Computed values

Crystal	Symmetry	Case	Method	Remark	Result	observed
La2SiBr2	P-3m1	-	rev-vdW-DF2	-	enthalpy of formation -1.59 eV/atom	-
Co3GaAl2	I4/mmm	I4/mmm order with 56% unlike pairs	PBEsol	-	average volume per atom 11.3 Å3/atom	-
MgPd2O3	C2/m	-	PBEsol	-	electronic density of states near the Fermi level (within about 0.4 eV) 0.388 states/eV per atom	-
TiGeO4	Cmmm	on the lattice of ZrGeO4	PBE0	-	computed direct band gap 3.030 eV	-
C8H10N14O4	P-1	-	r²SCAN+D3(BJ)	doubtful	electron band mass 4.37 m₀	-
MoMnFeGa	F-43m	-	HSE06	-	average volume per atom 12.2 Å3/atom	-
CdTiO3 (cadmium metatitanate)	Pna21	-	HSE06	-	computed direct band gap 3.820 eV	CdTiO3 (Pnma): band gap 2.8 eV (powder, diffuse reflectance)
Na2AuGaF6	C2/m	-	PET-MAD-S 1.6 (machine-learned potential)	-	enthalpy of formation -2.51 eV/atom	-
Ti4AlGaC2	P-6m2	-	LDA	-	electronic density of states near the Fermi level (within about 0.2 eV) 0.323 states/eV per atom	-
LuRu2BP	Cmcm	-	LDA	-	computed Eg 0.00 eV	-
BeCu2SiTeSe3	P1	-	r2SCAN	-	direction-averaged hole mass mh (harmonic mean) 0.320 m₀	-
Y2GaAl4Si	Amm2	+0.75% biaxial strain in the (001) plane	PET-OMat-S (machine-learned potential)	-	elastic strain energy 0.627 meV atom⁻¹; average in-plane stress (tensile positive) 0.783 GPa	-
CaGa4O7	C2/c	+2.4% uniaxial strain along [100], other dimensions held	HSE06	-	computed Eg 4.34 eV	-
tetragonal tungstia	P4/ncc	-	PBEsol	doubtful: the cell's symmetry or starting geometry may have kept it from a lower structure	computed direct band gap 0.541 eV	WO3 (P21/c): smallest direct gap 3.5 eV (direct optical gap, photoelectrochemical)
La2CrCu3P4	P-4m2	-	optB88-vdW	-	computed Eg 0.00 eV	-
Ta3Hf2W3	Immm	-	PBEsol	-	average volume per atom 17.5 Å3/atom	-
Mg2CrTaN4	P2/m	-	PBEsol	-	net magnetic moment μ 0.00 μ_B/atom	-
Hf2CSe MAX phase	-	+2.4% biaxial strain in the (0001) plane, other dimensions held	HSE06	-	computed Eg 0.00 eV	-
CoPd5	Amm2	-	PET-OMat-S (machine-learned potential)	-	Voigt–Reuss–Hill shear modulus 43.91 GPa; aggregate Young's modulus Y (VRH) 120.6 GPa; ν_VRH 0.373; longitudinal sound velocity vl (polycrystalline) 4.426 km/s; polycrystalline transverse sound velocity 1.991 km/s; Debye temperature ΘD from the average sound velocity 272.5 K	-
YNi4Si6	I-42m	on the lattice of YRu4Si6	r2SCAN	-	electronic density of states near the Fermi level (within about 0.4 eV) 0.437 states/eV per atom	-
Sc2NbSbO8	Cmmm	-	r2SCAN	-	incompressibility 199 GPa	-
C4H3As3	Pc	-	r²SCAN+D4	-	average volume per atom 16.8 Å3/atom	-
VAu3	P63/mmc	-	r2SCAN	not the ground state	polycrystalline transverse sound velocity 1.342 km/s; Debye temperature ΘD from the average sound velocity 175.8 K	-
BaRhO6Br	P312	-	r2SCAN	doubtful: two programs disagree under PBEsol	average distance from each atom to its closest neighbor 1.974 angstrom	-